Calculated properties

Within r²SCAN, orthorhombic cuprous chromite (space group Cmcm, no. 63) is found to have a volume of 10.8 Å³/atom. Experiment gives CuCrO2 (R-3m) a volume of 10.91 Å³/atom (diffraction). Mg2LiCuV2O8 (space group Amm2) was studied in PBEsol, where its volume equals 10.8 Å³/atom. Within LDA, graphite (carbon) (space group P6₃/mmc, no. 194) is found to have a volume of 8.6 Å³/atom. As measured, it has a volume of 8.82 Å³/atom (diffraction). Within r²SCAN, Cu2Sb-type MnGeAl (space group P4/nmm, no. 129) is found to have a volume of 14.4 Å³/atom. In the lab, it shows a volume of 15.15 Å³/atom (diffraction). TaNb3Au2 (space group Amm2) was studied in HISS, where its volume equals 17.4 Å³/atom. Within HSE03, trigonal Sn₅PbTe₆ (tin lead telluride) (space group P3̄1m, no. 162) is found to have a volume of 33.2 Å³/atom. monoclinic In₂AlBi₃ intermetallic (space group Cm, no. 8) was studied in MS1, where its volume equals 28.1 Å³/atom. Within r2SCAN+D3(BJ), monoclinic rhodium(III) bromide (space group C2/m, no. 12) is found to have a volume of 26.1 Å³/atom. Within LAK, trigonal Li₂HfP₂ (lithium hafnium phosphide) (space group P3̄m1, no. 164) is found to have a volume of 17.0 Å³/atom. rhombohedral Ca₂LaTaO₆ (calcium lanthanum tantalum oxide) (space group R3̄, no. 148) ((0001) biaxial strain, ε = -0.8%) was studied in r2SCAN+rVV10, where its volume equals 14.2 Å³/atom. Within HISS, chalcopyrite copper indium telluride (-2% [100] uniaxial strain) is found to have a volume of 30.0 Å³/atom. Experiment gives unstrained CuInTe2 (I-42d) a volume of 29.33 Å³/atom (diffraction). Within r2SCAN-L, trigonal Ta₂PtAl₃ intermetallic (space group P3m1, no. 156) is found to have a volume of 16.5 Å³/atom. Within PBEsol, trigonal Mo₃AlNi₂ intermetallic (space group P3m1, no. 156) is found to have a volume of 13.7 Å³/atom. VGe3S8 (space group Immm) was studied in r²SCAN (remark: not the ground state; doubtful), where its volume equals 19.3 Å³/atom. Within r2SCAN0, tetragonal ordered GaP₀.₈Sb₀.₂ (space group I4̄m2, no. 119) is found to have a volume of 21.5 Å³/atom. tetragonal AlGaSe₅ (aluminum gallium selenide) (space group I4̄, no. 82) (under an applied pressure of 2 GPa) was studied in PET-OMAD-S (machine-learned potential), where its volume equals 22.2 Å³/atom.